{"compound": "tetragonal BaTiO3", "space_group": "P4mm", "system": "-2% uniaxial strain along [100]", "expt.": "unstrained BaTiO3 (P4mm): volume 12.86 Å³/atom (diffraction)", "method": "GGA-PBEsol", "V/N [Å^3/atom]": 13}